First-principles data

When Ta (space group Im-3m) is calculated with DFT (PBEsol), the lattice parameter a is 3.279 Å, the mass density is 17.04 g/cm^3, the average nearest-neighbour interatomic distance is 2.840 Å and the closest atom–atom distance is 2.840 Å. Experimentally, it has a = 3.303 Å (body-centered cubic, 293 K) and a density of 16.6 g/cm³ (cubic).
We ran DFT (PBEsol) on the Cd(Al) defect (site 2 of 2) in Al5GaN6 (space group P31m) (6.67% Cd-doped) and found that its lattice parameter a is 5.443 Å, its cell length c is 5.095 Å, its ⟨d⟩ from the doped site to its 4 NNs is 2.159 Å and its relative change in volume per atom is 2.510 %.
When the C(N) defect (site 3 of 8) in ordered In0.25Al0.75N (space group P3m1) (12.5% C-doped) is calculated with DFT (PBEsol), the lattice parameter a is 3.194 Å, the cell length c is 21.29 Å, the ⟨d⟩ from the doped site to its 4 NNs is 2.112 Å and the relative change in volume per atom is 0.905 %.
When the Br(Te) defect in BiSbSe2Te (space group R3m) (1 of 7 replaced) is calculated with r²SCAN+D3(BJ), the lattice parameter a is 4.210 Å, the cell length c is 29.41 Å, the ⟨d⟩ from the doped site to its 3 NNs is 3.075 Å and the relative change in volume per atom is 0.746 %.
When the Cl(S) defect (site 2 of 2) in 4H-SnS2 (6.25% Cl-doped) is calculated with PBE+D3(BJ), the lattice parameter a is 3.686 Å, the cell length c is 11.63 Å, the ⟨d⟩ from the doped site to its 3 NNs is 2.753 Å and the relative change in volume per atom is 0.996 %.
When the N(O) defect in normal spinel Zn2SnO4 (6.25% N-doped) is calculated with DFT (PBE), the lattice parameter a is 8.761 Å, the ⟨d⟩ from the doped site to its 4 NNs is 2.059 Å and the relative change in volume per atom is 0.164 %.
We ran DFT (PBEsol) on the W(Cr) defect (site 2 of 2) in MoCr3B4 (space group Amm2) (11.1% W-doped) and found that its lattice parameter a is 5.926 Å, its b-axis lattice constant is 2.993 Å, its cell length c is 8.024 Å, its ⟨d⟩ from the doped site to its 7 NNs is 2.280 Å and its relative change in volume per atom is 2.214 %.
We ran r²SCAN+rVV10 on Mo2S2SeTe (space group P3m1) and found that its lattice parameter a is 3.297 Å and its cell length c is 26.02 Å.
When Ca4Bi2O (space group I4/mmm) is calculated with DFT (PBEsol), the lattice parameter a is 4.695 Å and the cell length c is 16.35 Å. Experimentally, Ca4Bi2O (I4/mmm) has a = 4.719 Å.
We ran DFT (PBE) on ordered Ge0.5Si0.5O2 (space group Cmmm) and found that its lattice parameter a is 6.126 Å, its b-axis lattice constant is 6.202 Å and its cell length c is 2.801 Å.
We ran DFT (r2SCAN) on the Pb(K) defect in ilmenite KSbO3 (1 of 8 replaced) and found that its lattice parameter a is 5.451 Å, its ⟨d⟩ from the doped site to its 6 NNs is 2.748 Å and its relative change in volume per atom is 1.788 %.
We ran DFT (PBEsol) on the Se(P) defect (next to 3 Al and 1 In) in In2AlN2P (space group P3m1) (1 of 6 replaced) and found that its lattice parameter a is 3.611 Å, its cell length c is 17.96 Å, its ⟨d⟩ from the doped site to its 4 NNs is 2.508 Å and its relative change in volume per atom is 1.192 %.
We ran DFT (PBEsol) on the C(N) defect in WN (space group P63mc) (1 of 18 replaced) and found that its lattice parameter a is 2.899 Å, its cell length c is 6.370 Å, its ⟨d⟩ from the doped site to its 4 NNs is 2.040 Å and its relative change in volume per atom is 0.416 %.
We ran DFT (PBEsol) on the Cd(Al) defect (site 2 of 4) in TiTaAl4 (space group Amm2) (1 of 24 replaced) and found that its lattice parameter a is 4.000 Å, its b-axis lattice constant is 3.887 Å, its cell length c is 12.18 Å, its ⟨d⟩ from the doped site to its 12 NNs is 2.837 Å and its relative change in volume per atom is 0.808 %.
When the Sn(Ga) defect in ordered Al0.25Ga0.75P (space group P-43m) (1 of 12 replaced) is calculated with DFT (r2SCAN), the lattice parameter a is 5.483 Å, the ⟨d⟩ from the doped site to its 4 NNs is 2.524 Å and the relative change in volume per atom is 1.308 %.
When MgSiO3 (space group C2/m) is calculated with DFT (PBEsol), the lattice parameter a is 12.53 Å, the b-axis lattice constant is 2.902 Å and the cell length c is 5.607 Å.
When TaSi5C6 (space group P3m1) is calculated with DFT (PBE), the lattice parameter a is 3.134 Å and the cell length c is 15.71 Å.
We ran DFT (PBEsol) on HfGe2 (space group Cmcm) and found that its lattice parameter a is 3.784 Å, its b-axis lattice constant is 14.73 Å and its cell length c is 3.760 Å. In the lab, it shows a = 3.793 Å (polycrystal, powder X-ray diffraction, on the paper's own axes).
We ran DFT (r2SCAN) on Al2AsSb (space group P-4m2) and found that its lattice parameter a is 4.191 Å and its cell length c is 5.939 Å.
We ran DFT (PBEsol) on the Sb(Sn) defect (site 1 of 2) in ordered Sn0.75Ge0.25O2 (space group Cmmm) (1 of 6 replaced) and found that its lattice parameter a is 6.660 Å, its b-axis lattice constant is 6.656 Å, its cell length c is 6.320 Å, its ⟨d⟩ from the doped site to its 6 NNs is 2.053 Å and its relative change in volume per atom is 1.649 %.
We ran DFT (r2SCAN) on vacancy-ordered double perovskite Rb2PtCl6 and found that its lattice parameter a is 9.988 Å, its mass density is 3.858 g/cm^3, its average nearest-neighbour interatomic distance is 2.602 Å and its average distance d_avg from Rb to the 12 nearest atoms is 3.535 Å. Experiment gives it a = 9.901 Å (cubic) and a density of 3.94 g/cm³ (290.65 K).
We ran DFT (PBEsol) on the In(Si) defect (3-fold site) in Si2CGe (space group Pmn21) (6.25% In-doped) and found that its lattice parameter a is 3.417 Å, its b-axis lattice constant is 7.160 Å, its cell length c is 4.976 Å, its ⟨d⟩ from the doped site to its 3 NNs is 2.243 Å and its relative change in volume per atom is 2.882 %.
When the O(N) defect in WC-type NbN (1 of 18 replaced) is calculated with DFT (PBEsol), the lattice parameter a is 2.933 Å, the cell length c is 2.860 Å, the ⟨d⟩ from the doped site to its 6 NNs is 2.236 Å and the relative change in volume per atom is 0.106 %.
When Au4Al5Zn3 (space group P-42m) is calculated with DFT (PBE), the lattice parameter a is 6.124 Å and the cell length c is 5.994 Å.